Simulation summary

hexagonal GaTe (space group P63/mmc) by r2SCAN with spin–orbit coupling → r2SCAN band gap with spin-orbit coupling 0.44 eV; vs expt.: GaTe (P63/mmc): smallest direct gap = 1.45 eV (film, optical transmission)
C15H13BrO3S (space group P2_1, monoclinic) by r2SCAN+rVV10 → distance between the nearest carbon and hydrogen atoms 1.08 Å, distance between the nearest carbon and oxygen atoms 1.24 Å, shortest C–C bond length 1.35 Å, distance between the nearest carbon and sulfur atoms 1.70 Å, distance between the nearest carbon and bromine atoms 1.89 Å
Mg-Cu-Al compound MgCuAl (space group Cmcm, orthorhombic) by r2SCAN meta-GGA → ρλ along the worst axis 16.2 ×10⁻¹⁶ Ω m²
CaInSb (space group Cmcm) by r2SCAN+rVV10 → ρλ along the worst axis 470 ×10⁻¹⁶ Ω m²
Ti-Nb-Mo compound Ti2Nb8Mo (space group C2/m, monoclinic) by r2SCAN meta-GGA → Ti-3d N(EF) per eV per Ti atom 1.62, Nb-4d N(EF) per eV per Nb atom 0.97, Mo-4d N(EF) per eV per Mo atom 0.55
Ti12Zn3Ga (space group P4/mmm) by r2SCAN meta-GGA → largest sphere-integrated spin magnetisation 0.61 μB, energy change from the most favourable altermagnetic order to the most favourable competing order -11 meV per magnetic atom
FrNa2P (francium sodium phosphide) (space group Pmmn, orthorhombic) by r2SCAN+rVV10 → E_form -0.4 eV per atom
Ca-Ga-Al compound Ca3GaAl3 (space group C2/m, monoclinic) by r2SCAN meta-GGA → shear modulus G 26.9 GPa, E 67.3 GPa, Poisson ratio (ν) 0.25, calculated density 2.53 g cm⁻³, K 44.3 GPa, elastic anisotropy index Aᵁ 0.68
ErPuI6 (space group R-3) by r2SCAN+rVV10 → total magnetization excluding 4f moments 0.00 μB per formula unit
InNb4Te4Se4 (space group R3m) by r2SCAN+rVV10 → distance between the nearest niobium and selenium atoms 2.54 Å, distance between the nearest indium and tellurium atoms 2.68 Å
NaAcCoO4 (sodium actinium cobalt oxide) (space group P2_1/m, monoclinic) by HSE06 hybrid DFT → magnitude of the largest Co magnetic moment within atomic spheres 3.04 μB, magnitude of the largest O magnetic moment within atomic spheres 0.44 μB
C4H16Mo4N2O14 (space group P-1, triclinic) by r2SCAN+U+rVV10 → number of electrons in occupied 2p states per C atom 3.0, VBM-referenced center of mass of the occupied C 2p partial DOS -4.26 eV, number of electrons in occupied 2p states per O atom 4.8, VBM-referenced center of mass of the occupied O 2p partial DOS -2.13 eV
CrNbO4 (chromium niobium oxide) (space group Pbcn, orthorhombic) by r2SCAN+U → energy above hull (E_hull) 0.0 meV atom⁻¹, calculated density 5.46 g cm⁻³
Ca2AuSn (space group Fm-3m) by r2SCAN meta-GGA → absorptive part of the interband relative permittivity at 0.5 eV 67, absorptive part of the interband relative permittivity at 0.75 eV 22, absorptive part of the interband relative permittivity at 1 eV 8.4, absorptive part of the interband relative permittivity at 1.25 eV 16, absorptive part of the interband relative permittivity at 1.5 eV 19, absorptive part of the interband relative permittivity at 2 eV 13
MnRhSb6 (manganese rhodium antimonide) (space group C2/m, monoclinic) by r2SCAN+rVV10 → compression modulus 67 GPa
C15H20Cl2SiZr (space group P-1) by r2SCAN+rVV10 → V/N 10 Å3/atom
C20H14F4I2N4O2 (space group P-1) by r2SCAN+rVV10 → energy above hull (E_hull) 325 meV atom⁻¹, cohesive energy (E_coh) 4.99 eV per atom, calculated density 2.14 g cm⁻³, E_form (SOC) -0.243 eV per atom
Ba-Ag-In-Sn compound BaAgIn2Sn (space group Imm2, orthorhombic) by r2SCAN meta-GGA → average QTAIM atomic volume of Ba 29.2 Å³, average QTAIM atomic volume of Ag 25.9 Å³, average QTAIM atomic volume of In 27.6 Å³, average QTAIM atomic volume of Sn 32.4 Å³
V2MoTe6 (vanadium molybdenum telluride) (space group C2/m, monoclinic) by r2SCAN+rVV10 → DOS at EF with SOC 0.19 per eV per atom
CsBiMgBr6 (space group P312) by r2SCAN+rVV10 shifted to the HSE06 gap → refractive index perpendicular to the c axis at 589 nm 1.97, n (E ∥ c, λ = 589 nm) 1.92
RbCoF4 (rubidium cobalt fluoride) (space group P-1, triclinic) by r2SCAN+U → V/N 16 Å3/atom
RbCaTiF6 (rubidium calcium titanium fluoride) (space group Imma, orthorhombic) by r2SCAN+U → distance between the nearest titanium and fluorine atoms 1.95 Å, distance between the nearest calcium and fluorine atoms 2.20 Å, distance between the nearest rubidium and fluorine atoms 2.92 Å
Pt9Ga2Sb (platinum gallium antimonide) (space group P4/mmm, tetragonal) by r2SCAN meta-GGA → number of electrons in occupied 5s states per Sb atom 1.7, EF-referenced center of mass of the occupied Sb 5s partial DOS -10.36 eV, number of electrons in occupied 5p states per Sb atom 3.0, EF-referenced center of mass of the occupied Sb 5p partial DOS -6.15 eV
Ca11Mn2N10 (calcium manganese nitride) (space group Cm, monoclinic) by r2SCAN meta-GGA → magnetic moment per atom 0.1 μB/atom
Sr2CaAl2As4 (space group C2/m) by r2SCAN+rVV10 → EFG tensor eigenvalue Vzz for Sr 0.80 ×10²¹ V/m², Sr quadrupolar asymmetry parameter ηQ 0.55, Sr NQCC (absolute value) 5.90 MHz, highest-frequency Sr NQR line 0.959 MHz, EFG tensor eigenvalue Vzz for Ca 3.62 ×10²¹ V/m², Ca quadrupolar asymmetry parameter ηQ 0.06
HfTi3 (space group Pmmn) by r2SCAN meta-GGA → ρλ along the worst axis 15.6 ×10⁻¹⁶ Ω m²
CoPdTe4 (cobalt palladium telluride) (space group C2/m, monoclinic) by r2SCAN+rVV10 → absorptive part of the interband relative permittivity at 3 eV 11, absorptive part of the interband relative permittivity at 5 eV 4.7
C24H22I6S6 (space group P-1, triclinic) by r2SCAN+rVV10 shifted to the HSE06 gap → n(0) 2.42, electronic dielectric constant 5.88, birefringence in the long-wavelength limit 0.968, birefringence value (Δn) at λ = 589 nm 3.290, energy at which direct absorption first reaches 1 per micrometre 1.47 eV, computed absorption onset relative to the band gap 0.02 eV
Na2In2RhO6 (sodium indium rhodium oxide) (space group C2/m, monoclinic) by r2SCAN meta-GGA → net magnetization 0.081 T, spin polarisation at the Fermi level -100 %
Ba2Mn2TiSi2O9(PO4) (space group P-1, triclinic) by r2SCAN+U → compression modulus 83 GPa
Ba-Sr-Ag-Zn compound BaSrAgZn (space group F-43m, cubic) by r2SCAN meta-GGA → distance between the nearest barium and zinc atoms 3.46 Å, distance between the nearest strontium and silver atoms 3.46 Å
Sr3MgSb2O9 (space group P-3m1, trigonal) by r2SCAN meta-GGA → EFG tensor eigenvalue Vzz for Mg -0.21 ×10²¹ V/m², Mg quadrupolar asymmetry parameter ηQ 0.00, Mg NQCC (absolute value) 1.03 MHz, highest-frequency Mg NQR line 0.308 MHz, EFG tensor eigenvalue Vzz for Sb 5.18 ×10²¹ V/m², Sb quadrupolar asymmetry parameter ηQ 0.00